Calculated properties

| Compound | Space group | Functional | Remark | Result | observed |
|---|---|---|---|---|---|
| EuSO4 | P-3m1 | DFT-r2SCAN | the magnetic order is undecided | largest atom-resolved magnetic moment 6.75 μB; saturation magnetization 0.91 T; energy advantage of parallel spin alignment over the best alternative arrangement 0.0 meV per magnetic atom | - |
| LiCr2F6 | Cccm | the learned potential PET-OMATPES, at its own relaxed structure and not DFT's | - | MLIP-relaxed volume 12.67 Å³ per atom; ML-potential energy of formation for structures optimised with the same potential -2.941 eV per atom; ML-potential decomposition energy (negative if stable, all structures relaxed with the same potential) 120 meV/atom | - |
| Li₇Mn₂O₉ | Cm, #8 | r2SCAN+U | - | formation energy from the elements -1.86 eV per atom | - |
| Sb₂Te₂Se | R3m, #160 | r2SCAN+D4 | - | volume per atom 31.0 Å³ per atom | Sb2Te2Se (R-3m): volume = 30.32 Å³/atom (302 K, diffraction) |